β-gallia, +2% equibiaxial strain in (001); SevenNet-l3i5 (machine-learned potential); strain energy 8.589 meV per atom; average in-plane normal stress (+ tensile, − compressive) 6.166 GPa
IrRhZnGa (F-43m, cubic); r2SCAN; density of states N(E) averaged over approximately EF ± 0.2 eV 0.237 states/eV per atom; mean Fermi speed 9.472 10⁵ m/s; orientationally averaged unscreened plasma frequency 6.497 eV; bulk resistivity × MFP, directional mean 11.35 10⁻¹⁶ Ω m²
Cu2CdSiSe2Te2 (C2); HSE06; mean separation ⟨d⟩ between selenium and its 4 closest neighbors 2.476 Å
Ba3Sc2ZrO9 (P-3m1); MS-PBEl; density of states N(E) averaged over approximately EF ± 0.4 eV 0.792 states/eV per atom
B2 TiRu (Pm-3m); PBEsol+DMFT; largest long-lived d-shell local moment in the paramagnetic state 0.000 μB; maximum short-time (τ = 0) d-shell moment 1.557 μB; quasiparticle mass enhancement 1.115
PbCd₅Se₆ (C2/m, monoclinic), at the lattice parameters of PbSn₅Se₆; SevenNet-l3i5 (machine-learned potential) (remark: doubtful: a control may not isolate what it is meant to, or may not be quite as described); lowest ω_opt(Γ) (< 0 if imaginary) -59.23 1/cm
Ba₂HfTiRh₂Sb₄ (C222, orthorhombic); LDA; density of states N(E) averaged over approximately EF ± 0.2 eV 0.472 states/eV per atom
Ag2InAlO4 (P-3m1); r2SCAN; formation enthalpy -1.65 eV per atom
Cu₄Zn₂Si₂Se₅S₃ (P1, triclinic); PBEsol; lowest ω_opt(Γ) (< 0 if imaginary) 51.55 1/cm
Sc₂InGaN₄ (P3m1, trigonal), uniaxial [0001] strain of +1.6%, laterally clamped; HSE06; theoretical band gap Eg 2.38 eV
Mg₂LaYZn₄In₂ (C222, orthorhombic); HSE06; density of states N(E) averaged over approximately EF ± 0.4 eV 0.436 states/eV per atom; G_VRH 32.06 GPa; Young's modulus (Voigt–Reuss–Hill average) 81.85 GPa; frequency of the highest optical mode at Γ in the computed cell 259.3 1/cm; ΔE_mix vs. I-4m2 MgLaZn₂In and I-4m2 MgYZn₂In 2.679 meV per atom; Poisson's ratio (Hill) 0.277
Na₂AgTlCl₆ (R3, rhombohedral); GAM; formation enthalpy -1.14 eV per atom
HfTi₂Au (P4/mmm, tetragonal); PBEsol; bulk modulus K 132 GPa
AlPdAu₆ (I4/mmm, tetragonal); PET-OMat-S (machine-learned potential); formation enthalpy -0.22 eV per atom
ZnCd₂C₃N₆ (C2/m, monoclinic), P = 16 GPa; PBEsol; average volume per atom 10.5 Å³ per atom
CsAg₂RhF₆ (R-3, rhombohedral); PET-MAD-S 1.6+D3(BJ) (machine-learned potential); average volume per atom 17.4 Å³ per atom
LaCoC2 (Amm2); r2SCAN; average volume per atom 13.6 Å³ per atom
Cr₂ZnB (P6₃/mmc, hexagonal); PET-OMat-S (machine-learned potential); lowest ω_opt(Γ) (< 0 if imaginary) 85.84 1/cm
Lu₄N₂TeSSe (Cm, monoclinic); PBEsol (remark: doubtful); reciprocal of the direction-averaged inverse hole effective mass 0.372 m_0
wurtzite BP (P63mc), -2% biaxial strain in the (0001) plane; M06-HF; theoretical band gap Eg 5.11 eV [experiment: unstrained BP (F-43m): band gap 2.1 eV]
BeZnSi₂Bi₄ (I-4, tetragonal); r2SCAN; lowest ω_opt(Γ) (< 0 if imaginary) 46.52 1/cm
Ba3SrGa4Si4 (P-6m2), -0.75% uniaxial strain along [0001]; MS-PBEl; average volume per atom 26.2 Å³ per atom
BaVNiAs₂ (I-4m2, tetragonal); r2SCAN; lowest ω_opt(Γ) (< 0 if imaginary) 79.20 1/cm
SnBi₂Se₂Te₂ (R3m, rhombohedral), +1.6% biaxial strain parallel to (0001), zero out-of-plane strain; GFN1-xTB (tight binding); strain energy 5.748 meV per atom; average in-plane normal stress (+ tensile, − compressive) 2.033 GPa